formula, space group, functional, volume [Å³ per atom], experiment
rhombohedral uranium monoantimonide, R-3m, r²SCAN+rVV10, 31.0, USb (Fm-3m): volume = 29.66 Å³/atom (diffraction)
orthorhombic U5O12Cl, Pmma, r²SCAN+U, 16.2, -
monoclinic K3Tb2DyO6, C2/m, r2SCAN, 16.1, -
CaThN2, I41/amd, r2SCAN, 16.7, -
orthorhombic ordered Ba0.5Sr0.5Sn, Cmcm, r2SCAN, 37.0, -
rhombohedral K2TiSi3O9, R3, r2SCAN, 14.4, volume = 14.32 Å³/atom (diffraction)
tetragonal SrIrCuSi2, I-4m2, r2SCAN, 17.6, -
tetragonal TiFe2Ni9, P4/mmm, r2SCAN, 11.1, -
trigonal Mg3Ag2Au, P-3m1, r2SCAN, 17.8, -
tetragonal HfTa4Ru5, P4/mmm, r2SCAN, 16.0, -
orthorhombic Ca2ZnGa3, Fmmm, r2SCAN, 21.5, -
orthorhombic Sc2RhPtAl4, Amm2, r2SCAN, 17.2, -
orthorhombic VGaAl, Cmmm, r2SCAN, 15.3, -
tetragonal FeRh3, I4/mmm, r2SCAN, 13.5, -
hexagonal Sr6PtBi2, P-62m, r²SCAN+rVV10, 35.9, -
orthorhombic NaCdAsO4, Pnma, r2SCAN, 13.7, "volume = 13.66 Å³/atom (293 K, diffraction)"
trigonal ordered Ba0.5Sr0.5AuAs, P-3m1, r²SCAN+rVV10, 25.6, -
orthorhombic ordered TaTe0.5S1.5, Imm2, r²SCAN+rVV10, 21.6, -
orthorhombic AgGa6Al3, Cmc21, r2SCAN, 18.8, -
tetragonal La2Pd4Pt2Ge, I4/mmm, r2SCAN, 19.3, -
monoclinic PdPoI2, P21/m, r²SCAN+rVV10, 31.9, -
tetragonal Ba2MnPd3Sb4, P-4m2, r²SCAN+rVV10, 24.5, -
monoclinic Rb2Pu2TiS6, C2/m, r²SCAN+rVV10, 27.9, -
orthorhombic Ca2Cu2In, Cmmm, r2SCAN, 22.5, -
CsLiHfS3, Cmcm, r2SCAN, 24.3, -
monoclinic Mg8Cu2Ag, C2/m, r2SCAN, 18.8, -
C13H9NO2, P21, r²SCAN+rVV10, 9.3, -
tetragonal Cs3Cu2F7, I4/mmm, r²SCAN+U, 17.3, -
full-Heusler ScCo2Sn, -, r2SCAN, 15.0, volume = 14.81 Å³/atom (diffraction)
RbCdIn2Br5, I4/mcm, r²SCAN+rVV10, 31.7, -
Mg5Sn6, Immm, r2SCAN, 24.6, -
orthorhombic TlSc2PuO8, Cmmm, r2SCAN, 13.1, -